How well do first-principles methods describe NaTiS2 (R-3m)?

Lattice constant c. In the lab it is 20.6 Å (α-NaFeO2 type, hexagonal axes). Calculations give 20.09 Å with PBEsol and 19.82 Å with LDA.

Lattice constant a. Experiment gives 3.469 Å (diffraction). Calculations give 3.474 Å with PBEsol and 3.437 Å with LDA.

Volume. Experiment gives 17.87 Å³/atom (diffraction). Calculations give 17.49 Å³/atom with PBEsol, 18.49 Å³/atom with SevenNet-l3i5 (machine-learned potential), 17.54 Å³/atom with PET-OMAD-S (machine-learned potential), 18.34 Å³/atom with MACE-MPA-0 (machine-learned potential), 17.88 Å³/atom with revTPSS, 18.24 Å³/atom with PBE, 16.89 Å³/atom with LDA and 18.49 Å³/atom with PET-OMat-S (machine-learned potential).